Simulation summary

WMoO4 (Pnc2) (on the lattice of WTiO4) was studied in DFT (LDA), where its density of states within about 0.4 eV of the Fermi level equals 0.400 states/eV per atom. TeSe (P4/mmm, no. 123) was studied in DFT (r2SCAN), where its density of states within about 0.4 eV of the Fermi level equals 0.581 states/eV per atom. NaAgB2C2 (P-3m1, no. 164) was studied in vdW-DF-cx (remark: doubtful: it includes the strain energy of another functional's geometry), where its formation energy equals 0.16 eV per atom. Within DFT (PBE), ordered K0.5Na0.5NbO3 (R3m, no. 160) (strained +3.6% in shear between [0001] and [1-100]) (remark: doubtful) is found to have a hole mass (harmonic mean over directions) of 1.619 m_e. ZrSiS (P4/nmm, no. 129) (biaxial ε∥ = +2.4%, (001) plane) was studied in DFT (PBEsol), where its lattice constant a equals 3.607 Å, its lattice constant c equals 7.894 Å, its density equals 4.894 g/cm³, its mean distance to the nearest neighbour equals 2.638 Å, its shortest distance from Si to its first shell of neighbours equals 2.551 Å and its longest distance from Si to its first shell of neighbours equals 2.812 Å. In experiments on unstrained ZrSiS (tetragonal, P4/nmm), a = 3.544 Å and the density is 4.91 g/cm³ (directly measured density). PbSn3S4 (R-3m, no. 166) was studied in CHGNet 0.3.0 (machine-learned potential), where its volume equals 25.5 Å³ per atom. Within DFT (PBEsol), ErNi2Si2 (I4/mmm, no. 139) (biaxial ε∥ = -1.5%, (100) plane) (remark: doubtful) is found to have an energy relative to the unstrained cell of 5.214 meV/atom. Within rev-vdW-DF2, ordered AgSn0.5Si0.5 (Pmn21, no. 31) (keeping the Pt2SnSi lattice) is found to have a density of states within about 0.2 eV of the Fermi level of 0.356 states/eV per atom. Within DFT (PBE), Cd2MnS2Se (P3m1) (remark: not the ground state) is found to have a density of 4.520 g/cm³, a mean distance to the nearest neighbour of 2.536 Å, a lattice constant a of 4.185 Å, a lattice constant c of 10.24 Å and a mean distance from the Mn site to its 4 nearest neighbours of 2.506 Å. Within PET-OMAD-S (machine-learned potential), AlWCN (P3m1, no. 156) is found to have a lowest optical phonon at the zone centre (negative if imaginary) of 109.7 cm⁻¹. CoCuAl2 (Fm-3m, no. 225) was studied in DFT (r2SCAN), where its elastic constant C44 equals 127.0 GPa, its Poisson's ratio (Hill average) equals 0.303, its longitudinal speed of sound in a polycrystal equals 6.605 km/s, its transverse speed of sound in a polycrystal equals 3.512 km/s and its elastic Debye temperature equals 509.6 K. KBiO2 (R-3m, no. 166) was studied in DFT (PBE), where its hole mass (harmonic mean over directions) equals 2.551 m_e. tetradymite-type Sb2SeTe2 (+1.6% (0001) biaxial strain, out-of-plane dimension fixed) was studied in r2SCAN+D3(BJ), where its energy relative to the unstrained cell equals 4.768 meV/atom and its mean in-plane stress, positive in tension equals 1.565 GPa. Pb2ZnSSe2 (Cm) was studied in MACE-MPA-0 (machine-learned potential), where its formation energy equals -0.52 eV per atom. Ta4Mo2RuCo (R-3m, no. 166) was studied in MACE-MPA-0 (machine-learned potential), where its lowest optical phonon at the zone centre (negative if imaginary) equals 111.0 cm⁻¹. Within PBE+D3, rock-salt CsCl (Fm-3m) (remark: doubtful) is found to have a volume of 39.9 Å³ per atom. In the lab, it shows a volume of 43.24 Å³/atom (diffraction). Within PBE+D3(BJ), In3Se2S (Cm, no. 8) (+2% (100) biaxial strain, out-of-plane dimension fixed) is found to have a mean distance to the nearest neighbour of 2.613 Å, a shortest distance from In to its first shell of neighbours of 2.550 Å and a longest distance from In to its first shell of neighbours of 2.812 Å. BeCd4Zn3Te8 (Pm) was studied in PET-MAD-S 1.6 (machine-learned potential), where its bulk modulus equals 43 GPa. Within DFT (PBE), V2MnCo3Ga2 (Pn-3m, no. 224) is found to have a formation energy of -0.29 eV per atom. Within DFT (PBEsol), cubic WO3 (+2.4% uniaxial deformation along [111]) is found to have a volume of 13.9 Å³ per atom. Experimentally, unstrained WO3 (P21/c) has a volume of 13.22 Å³/atom (diffraction). PdAu2Cu3Sn2 (Pm) was studied in PET-OMat-S (machine-learned potential), where its lowest optical phonon at the zone centre (negative if imaginary) equals 46.13 cm⁻¹. Within DFT (PBE), HfV2Au4Si4 (Immm, no. 71) is found to have a volume of 16.7 Å³ per atom. Within DFT (PBE), InGa2Al2As5 (Cm) (+2% uniaxial strain along [010]) is found to have a longest distance from As to its first shell of neighbours of 2.662 Å and a mean transverse strain of -0.482 %. Within WC, an isolated sheet of PbBi2Se4 (uniaxially strained in-plane by +1%, normal to a shortest lattice vector) is found to have an ionization potential of 6.04 eV.